[r2SCAN meta-GGA] La1 Ni2 P2 in I4/mmm: cell volume per atom = 15.4 A^3/atom; vs experiment: volume = 15.47 Å³/atom (diffraction)